DFT results

1. PdSeS in Pca21, neutral Pd vacancy, 24-atom cell: GGA-PBE density of states within about 0.4 eV of the Fermi level 0.284 states/eV per atom
2. trigonal MoTiC in P3m1, neutral Mo_Ti, 27-atom supercell, referenced to the pure elements: PET-OMAD-S (machine-learned potential) defect formation energy 1.0 eV
3. trigonal ZnMnOS(11-20) surface in P3m1, t_film = 3.6 Å: GGA-PBE net moment 1.2 μB/atom
4. orthorhombic CoMnAs(100) surface in Pmm2, t_film = 5.3 Å: LDA (remark: doubtful: it includes the strain energy of another functional's geometry) surface energy 2.0 J/m2
5. tetragonal Pt12GaGeSn2 in I4/mmm: GGA-PBE volume 16 Å³/atom
6. InP, (110) film, about 8 Å thick: PBE+D4 electron affinity 3.9 eV
7. Cd2Mn3O8 in P63mc: WC calculated widest gap near the Fermi level 0.739 eV, calculated gap between filled and empty levels 0.739 eV
8. orthorhombic AlZr2Sb in Pmn21: GGA-PBE volume 21 Å³/atom
9. wurtzite CdSe(11-20) surface, t_film = 4.3 Å: GGA-PBEsol ionization energy 5.9 eV; vs measured: CdSe (P63mc): ionisation energy 6.62 eV (photoemission)
10. rhombohedral GeSb2Te4 in R-3m, Ga_Ge, substitution level 1/4: GGA-PBEsol density of states within about 0.4 eV of the Fermi level 0.469 states/eV per atom
11. orthorhombic CuSrBaO3(010) surface in Imm2, t_film = 6.0 Å: LDA mean distance to the nearest neighbour 2.100 Å, distance between the film's outermost nuclei 3.945 Å, shortest distance between two atoms 1.855 Å
12. β-MoB(001) surface, t_film = 6.1 Å: r²SCAN surface energy 3.6 J/m2